At the DFT-HSE06 level, spinel Si3N4 (under 20 GPa pressure) shows a calculated minimum direct band gap of 4.966 eV. In experiments on Si3N4 (c (cubic), Fd-3m) at ambient pressure, the band gap is 4.8 eV.

According to DFT-PBE, Ba3ZrHf2O9 (P4/mmm) has a formation energy from the elements of -3.38 eV atom⁻¹.

At the DFT-PBE level, LuCs3F3Br3 (R3m) (under 1 GPa pressure) shows a cell volume per atom of 31.7 Å³/atom.

According to DFT-PBE, ReWO6 (P4/mmm) has a cell volume per atom of 13.9 Å³/atom.

According to HSE06@PBE, GeSi7 (P-43m) (ε_[111] = +1%, uniaxial) has a calculated electronic band gap of 0.94 eV.

According to revPBE, MoSnS4 (Cm) (-4.5% (100) biaxial strain) has a DOS within ~0.2 eV of EF of 0.337 states/eV per atom.

According to DFT (LDA), Cs6OCl4 (R-3c) (remark: doubtful: it includes the strain energy of another functional's geometry) has a formation energy from the elements of -2.13 eV atom⁻¹.

At the PET-OMat-S (machine-learned potential) level, AlGaN2 (R-3m) (under 6 GPa pressure) shows a cell volume per atom of 8.8 Å³/atom.

According to MACE-MPA-0 (machine-learned potential), Cu5NiO8 (R-3m) has a cell volume per atom of 10.2 Å³/atom.

At the rev-vdW-DF2 level, α-MoO3 (Pnma) shows a density ρ of 4.679 g/cm3, a mean nearest-neighbor separation of 1.770 Å, a unit-cell parameter a of 14.14 Å, a unit-cell edge length b of 3.703 Å, a cell parameter along the c axis of 3.902 Å and a shortest interatomic distance involving Mo of 1.684 Å. In experiments on it, the density is 4.692 g/cm³ (orthorhombic) and a = 13.86, b = 3.697, c = 3.962 Å (diffraction, on the paper's own axes).

At the DFT-PBE level, Zr2NbO6 (I4/mmm) (+1.2% (110) biaxial strain) shows a DOS within ~0.2 eV of EF of 0.565 states/eV per atom, a strain energy of 4.971 meV per atom and an average in-plane normal stress (+ tensile, − compressive) of 6.364 GPa.

According to DFT-PBEsol, ErCu2Y (Fm-3m) has a bulk modulus of 72 GPa.

According to DFT-PBE, TaAlO4 (I41md) (+3% (001) biaxial strain, out-of-plane dimension fixed) has an average electron effective mass of 1.12 m₀.

According to MACE-MPA-0 (machine-learned potential), wurtzite ZnO (P63mc) (+1.6% uniaxial strain along [1-100], other dimensions held) has a strain energy of 1.838 meV per atom and a longitudinal stress in uniaxial tension (+) or compression (−) of 2.926 GPa.

According to optB88-vdW, Al2GaBN4 (Pmm2) (under 2 GPa pressure) has an average electron effective mass of 0.35 m₀.

According to PBE+D3(BJ), NbTaS4 (P-3m1) (remark: doubtful) has a DOS within ~0.4 eV of EF of 0.640 states/eV per atom.